Crystal	Symmetry	Case	Theory	Volume [Å³/atom]	expt.
cubic Li2IrZn	#216	-	rev-vdW-DF2	13.4	-
monoclinic Y2Sc2AlN5	#8	uniaxial strain ε = -1.2% along [100]	PET-MAD-S 1.6+D3(BJ) (machine-learned potential)	12.1	-
monoclinic GeSi2N4	#6	(001) biaxial strain, ε = -1.5%	GFN1-xTB (tight binding)	11.6	-
orthorhombic Fe2Zn2C	#63	-	DFT-PBE	10.9	-
NiCuAl	Cm	+2.4% uniaxial strain along [001]	DFT-PBE	12.4	-
tetragonal hydrogen chloride	#107	pressure: 1 GPa	PET-MAD-S 1.6+D3(BJ) (machine-learned potential)	16.8	HCl (Cmc21) at ambient pressure: volume = 19.77 Å³/atom (diffraction)
monoclinic LuScTa2O8	#3	-	DFT-PBE	12.3	-
tetragonal ordered Mg0.5Cd0.5S	#122	-	PET-OMAD-S+D3(BJ) (machine-learned potential)	22.9	-
α-cesium lead bromide	-	(001) biaxial strain, ε = +1.5%	AM05	43.3	unstrained CsPbBr3 (Pm-3m): volume = 40.45 Å³/atom (diffraction)
triclinic vanadium(V) oxide	#2	(100) biaxial strain, ε = +2%	PBE+D3(BJ)	13.2	unstrained V2O5 (Pmmn): volume = 12.65 Å³/atom (diffraction)
cubic iron	#225	alternating spin-up and spin-down (001) planes	r2SCAN+rVV10	11.2	Fe (Fm-3m): volume = 11.58 Å³/atom (diffraction)
orthorhombic Hf3Zr3Al2N2	#38	(100) biaxial strain, ε = +1.2%	PET-OMat-S (machine-learned potential)	17.4	-
tetragonal Sr2HfTiO6	#123	pressure: 15 GPa	DFT-PBE	12.3	-
orthorhombic TiVW2N2	#20	(001) biaxial strain, ε = -1%	DFT-r2SCAN	11.4	-
monoclinic PtPdCo2Ge4	#6	-	DFT-PBE	15.0	-
rhombohedral Zr3Si3N8	#166	-	PET-MAD-S 1.6+D3(BJ) (machine-learned potential)	10.8	-
orthorhombic NaGe2N3	#36	uniaxial strain ε = -1.5% along [010]	r2SCAN+D3(BJ)-ATM	12.0	-
tetragonal sodium thioarsenate	#114	(100) biaxial strain, ε = -2.4%	PBE+D3(BJ)	20.1	-
tetragonal LaPdGa6	#123	-	DFT-PBE	19.6	-
monoclinic PdNi3Ge2Si2	#6	(010) biaxial strain, ε = +0.75%	DFT-PBE	13.8	-
hexagonal LaCrGe3	#194	uniaxial strain ε = +1.5% along [11-20]	PET-OMat-S (machine-learned potential)	19.4	unstrained LaCrGe3 (P63/mmc): volume = 19.20 Å³/atom (295 K, diffraction)
trigonal InScMn2O6	#164	(0001) biaxial strain, ε = -1.2%	PET-OMat-S (machine-learned potential)	11.7	-
Ba4InNbO8	C2/m	at 12 GPa	DFT-r2SCAN	15.2	-
tetragonal Cu2TlTe2	#139	(001) biaxial strain, ε = -0.5%	PET-MAD-S 1.6 (machine-learned potential)	24.7	-
orthorhombic CoNi7Al8	#47	(001) biaxial strain, ε = -1%	MACE-MPA-0 (machine-learned potential)	11.9	-
cooperite (platinum(II) sulfide)	-	-	PET-OMat-S (machine-learned potential)	19.0	volume = 18.36 Å³/atom (diffraction)
monoclinic AlSc4InN6	#12	-	DFT-PBEsol	11.0	-
rhombohedral ordered Sc0.5Al0.5N	#166	-	vdW-DF-cx	9.9	-
ScY2Zn8In	Pmm2	-	PET-MAD-S 1.6 (machine-learned potential)	18.5	-
monoclinic B3NPAs	#8	-	DFT-PBEsol	10.3	-
triclinic CuH4NiO4	#2	-	rVV10	8.1	-
orthorhombic Rb2Zn3GeAs4	#21	(001) biaxial strain, ε = +2%	PET-MAD-S 1.6 (machine-learned potential)	25.4	-